DFT results

DFT (PBE) gives ZnCd2S2Se (P3m1, #156) a formation energy of -0.66 eV/atom.
DFT (r2SCAN) gives the barium tin hafnium oxide BaSnHf2O6 (P4/mmm, #123) a formation energy of -3.19 eV/atom.
DFT (r2SCAN) predicts that WMo3Se4Te4 (P3m1) (remark: doubtful: it includes the strain energy of another functional's geometry) has a formation energy of -0.44 eV/atom.
PET-OMAD-S (machine-learned potential) gives the tin scandium telluride SnSc2Te4 (I-4m2, #119) a formation energy of -0.85 eV/atom.
LDA+SOC predicts that the barium zirconium silicide BaZrSi2 (Amm2, #38) (remark: doubtful: it includes the strain energy of another functional's geometry) has a formation energy of -0.45 eV/atom.
Experimentally, HfTiO4 (orthorhombic alpha-PbO2 type, disordered, Pbcn) has a formation enthalpy of -2034 kJ/mol, or -3.513 eV/atom (powder, 298 K, oxide-melt solution calorimetry with tabulated oxide enthalpies). DFT (PBE) gives ordered Hf0.5Ti0.5O2 (I-4m2, #119) a formation energy of -3.24 eV/atom.
As measured, NiPt (P4/mmm) has a formation enthalpy of -19 kJ/mol (298 K, calorimetry). DFT (r2SCAN) predicts that intermetallic NiPt (Pm-3m, #221) has a formation energy of -0.01 eV/atom.
DFT (r2SCAN) gives Pb2AsVO6 (P4/mmm, #123) (remark: doubtful: it includes the strain energy of another functional's geometry) a formation energy of -1.57 eV/atom.
DFT (PBEsol) predicts that intermetallic IrCu (R-3m, #166) has a formation energy of 0.11 eV/atom.
MACE-MPA-0 (machine-learned potential) predicts that half-Heusler MgAuSn (F-43m, #216) has a formation energy of -0.44 eV/atom.
PW91 predicts that SiIn (Pm-3m, #221) (remark: doubtful: it includes the strain energy of another functional's geometry) has a formation energy of 0.51 eV/atom.
AM05 gives the strontium bismuth niobium oxide Sr2BiNbO6 (Amm2, #38) a formation energy of -2.43 eV/atom.
MS2 predicts that intermetallic MnCo6 (Cmcm, #63) (remark: doubtful: it includes the strain energy of another functional's geometry) has a formation energy of 0.21 eV/atom.
r2SCAN+SOC predicts that intermetallic Au2In3Sn (R-3m, #166) (R-3m order with 50% unlike pairs) (remark: doubtful: it includes the strain energy of another functional's geometry) has a formation energy of -0.27 eV/atom.
PBE+D3 predicts that B-α cesium tin iodide has a formation energy of -1.25 eV/atom.
DFT (PBEsol) predicts that PbSi5C4Ge2 (R3, #146) has a formation energy of 0.36 eV/atom.
r2SCAN+D3(BJ) predicts that SnSSe (P3m1, #156) (P3m1 order with 10% unlike pairs) has a formation energy of -0.50 eV/atom.
vdW-DF2 gives ZnSnO2 (P4mm) a formation energy of -1.39 eV/atom.
DFT (PBE) predicts that intermetallic RuNiAl2 (P4/mmm, #123) has a formation energy of -0.70 eV/atom.
MACE-MPA-0 (machine-learned potential) gives the lead tin titanium oxide Pb2SnTi3O9 (P4/mmm, #123) a formation energy of -2.41 eV/atom.
PET-OMat-S (machine-learned potential) gives Sc2Al2Sn (P4/mbm) a formation energy of -0.43 eV/atom.
DFT (PBE) predicts that WReS3Te (P3m1, #156) (remark: doubtful: it includes the strain energy of another functional's geometry) has a formation energy of -0.31 eV/atom.
DFT (PBEsol) predicts that the hafnium tungsten titanium oxide HfWTi2O8 (Pm, #6) has a formation energy of -2.91 eV/atom.
DFT-LDA gives the cobalt platinum silicide Co3PtSi4 (R3, #146) (remark: doubtful: it includes the strain energy of another functional's geometry) a formation energy of -0.62 eV/atom.
PET-OMat-S (machine-learned potential) predicts that HfZr3Nb2N6 (P3m1) has a formation energy of -1.52 eV/atom.
DFT-LDA predicts that the potassium lead telluride K4PbTe3 (I4/mcm, #140) has a formation energy of -0.82 eV/atom.
DFT (PBE) predicts that ordered In0.5Ga0.5As0.5Sb0.5 (R3m, #160) has a formation energy of -0.21 eV/atom.
PET-MAD-S 1.6 (machine-learned potential) predicts that ZrTi3Si4 (Pmmm) has a formation energy of -0.52 eV/atom.
WC predicts that Pt3NiGeSi3 (Pm, #6) (remark: doubtful: it includes the strain energy of another functional's geometry) has a formation energy of -0.61 eV/atom.
r2SCAN+rVV10 predicts that MoSSe (P-3m1, #164) has a formation energy of -0.89 eV/atom.
Experimentally, MnAl2O4 (Fd-3m) has a formation enthalpy of -2100 kJ/mol (298 K). DFT (r2SCAN) predicts that manganese aluminate spinel (Fd-3m, #227) (remark: doubtful: it includes the strain energy of another functional's geometry) has a formation energy of -2.99 eV/atom.
revTPSS predicts that the tantalum tungsten molybdenum arsenide TaWMoAs3 (P3m1, #156) has a formation energy of -0.26 eV/atom.